DFT results

HSE06 gives TiGeO4 in Cmcm a computed smallest direct gap of 3.36 eV and a bandgap calculated with spin–orbit coupling (SOC) of 3.11 eV. r2SCAN gives a dilute Sn solute in Cu24Al7Sn in I4/mmm an impurity solution enthalpy of 0.59 eV, a dopant solution energy at the solubility limit of 0.59 eV, a solute misfit volume ΔV of 7.9 Å3 and a binding energy E_bind between a dopant atom and a vacancy of 0.27 eV. r2SCAN predicts that MoIrPd(001) surface in P2/m has a workfunction of 4.78 eV. Measurements on GdTaO4 (C2/c) find a saturation moment per atom of 1.147 μB (powder, saturating magnetisation at 2 K and 9 T). r2SCAN gives GdTaO4 in P2/c a magnetic moment of 0.00 μB per atom. r²SCANh gives OsAsP in Pmn21 a volume of 15.7 Å3/atom. Experiment gives Zn2P2O7 (C2/c) a volume of 10.96 Å³/atom (diffraction). r2SCAN predicts that Zn2P2O7 in C2/c has a volume of 11.1 Å3/atom. r2SCAN predicts that Nb3V5O20 in P4 has a shear modulus μ of 43 GPa and an elastic modulus (E) of 96 GPa. r2SCAN predicts that Sr2TaN3 in Cmc21 has a bulk modulus B of 91 GPa. r2SCAN gives Hf3Zr3W4N6S8Cl4F2 in P3 a computed E_g of 1.43 eV. r2SCAN gives Y4SiN4 in Cmcm a computed E_g of 0.00 eV. r²SCAN+rVV10 predicts that BaAg2TiS4 in I222 has a magnetic moment of 0.00 μB per atom. RPBE predicts that NiIn3 in P42/mnm (face: (1 0 1)) (remark: on (101)) has a PZC (RPBE) of -0.75 V and an electrochemical double layer capacitance per unit area at the RPBE level of 18.1 μF/cm². r2SCAN predicts that FePd5(100) surface in Cmmm has a workfunction of 4.81 eV. r2SCAN predicts that MgAl2HfN4 in R-3m has a formation enthalpy of -1.48 eV atom⁻¹. r²SCAN+rVV10 predicts that W10Se19 in Imm2 has a formation enthalpy of -0.54 eV atom⁻¹. r2SCAN predicts that Li2ZnNi3O8 in P213 has a bulk modulus B of 152 GPa. HSE06 predicts that CsRbSc2O4 in P4mm has a computed E_g of 5.22 eV. PBEsol against the same mixture relaxed again gives RbKBa5Nb8O26 in P4/mmm (compare: mixture) a PBEsol decomposition energy ΔE_decomp (compound minus competing-phase mixture) of 31 meV per atom. r²SCAN+rVV10 gives Na2Y2BiTe2(0001) surface in P-3m1 a surface energy σ of 0.18 J/m2. r2SCAN gives YB4(111) surface in P4/mbm a surface energy σ of 2.09 J/m2. the study of adsorption in HSE06+D4 (starting from r²SCAN+rVV10's structures) gives Sc11Ni8Bi11(001) surface in C2 a C adsorption energy (HSE06+D4) of 2.67 eV. r2SCAN predicts that Mn2TaWN4 in Pmmn has a magnetic moment of 0.00 μB per atom. r2SCAN predicts that MoAs2 in C2/m has a formation enthalpy of -0.27 eV atom⁻¹. learned potential, on a structure that it relaxed and DFT didn't predicts that the (11-20) surface of Ti4Au4C3 in R-3m has a fluorine adsorption energy predicted by a machine-learning interatomic potential on a structure optimised by the potential rather than by DFT of -2.51 eV. r2SCAN gives CoTe3 in P21/c a magnetic moment of 0.12 μB per atom. a learned potential, on a structure that the potential relaxed and DFT didn't predicts that K3Mo2O9H3 in P-1 has a mean atomic volume of the structure optimised with a machine-learned potential and not with DFT of 14.81 Å3/atom, a MLIP formation energy (MLIP-relaxed structure, no DFT relaxation) of -1.884 eV atom⁻¹ and a MLIP energy above competing phases (MLIP-relaxed structure, no DFT relaxation) of 35 meV per atom. r2SCAN gives Mg6ScZr5N12 in P2/c a magnetic moment of 0.00 μB per atom. r²SCAN+rVV10 predicts that BaLaPdPt(001) surface in Pmmn has a surface energy σ of 0.44 J/m2. r2SCAN predicts that a neutral Ni vacancy in Ti2Ni3Pd3 in P63/mmc has a change in total supercell magnetisation on introducing a vacancy of 0.00 μ_B. r2SCAN predicts that CaTi4Sn3O12 in P21/m has a volume of 14.3 Å3/atom. r2SCAN predicts that the (111) surface of Sc3Rh5B2 in P4/mbm has a workfunction of 3.69 eV. r²SCAN+rVV10 gives HgTa2S4 in P1 a volume of 21.0 Å3/atom.